With DFT (r2SCAN), we obtain for Fe₇InCN (space group F4̄3m, cubic) a formation energy per atom of 0.1 eV atom⁻¹.
Calculations on lanthanum vanadate (space group P2₁/c, monoclinic) with HISS yield a computed max. energy gap near EF of 5.850 eV and a computed highest occupied to lowest unoccupied eigenvalue gap of 5.850 eV. Experimentally, it has an optical gap of 3.4 eV (roughly, from a Tauc plot that assumes an indirect gap, at room temperature, by diffuse reflectance, on a polycrystal).
With r2SCAN-L, we obtain for N(B) in chromium tetraboride (space group Immm, orthorhombic) (site fraction 1/24) an average DOS within approximately ±0.4 eV of the Fermi level of 0.143 states/eV per atom.
With SevenNet-l3i5 (machine-learned potential), we obtain for Nb(Hf) in Hf₂Ge (space group I4/mcm, tetragonal) (site fraction 1/16) a substitution energy of 0.4 eV.